crystal; symmetry; system; experiment; theory; remark; calculated smallest direct gap [eV]
InAlSb2(11-20); P3m1; 11.2 Å thick; -; HSE06@PBE; -; 1.690
HgZnSe2; R3m; (11-20) surface, 4.1 Å film; -; HSE06 hybrid DFT; -; 2.537
In2PSb; -; (11-20) film, about 9 Å thick ({110} on the underlying cubic axes), with As for the outermost Sb; -; HSE06 hybrid DFT; -; 1.401
Al2PSb; R3m; (11-20) surface, 14.4 Å film; -; HSE06 hybrid DFT; -; 1.448
2H-WTe2; P63/mmc; sheet, 4 layers; -; DFT (PBE); -; 1.022
FeAsCl; Pmn21; (010) surface, 22.9 Å film; -; DFT (PBEsol); doubtful; 0.209
tetradymite-type Sb2SeTe2; -; sheet, 2-layer slab; bulk Sb2SeTe2 (R-3m): band gap = 0.34 eV (296 K, optical transmission); HSE06+D3(BJ); -; 0.661
wurtzite ZnS(11-20); -; 3.8 Å thick; bulk ZnS (2H, P63mc): band gap = 3.91 eV (2 K, gap at Gamma); HSE06@PBE; -; 4.233
GaBP2; P3m1; (11-20) surface, 7.0 Å film; -; HSE06@PBE; -; 1.899
zinc-blende SiSn(110); -; slab thickness 6.4 Å, H-passivated; -; HSE06@PBE; -; 2.042
Sr2TiSnO6(100); I4/m; 5.7 Å thick; -; WC; -; 3.052
monoclinic Cu2GeS3; Cc; -; band gap = 1.65 eV (powder, 295 K, quantum-efficiency edge); HSE06 hybrid DFT; -; 1.151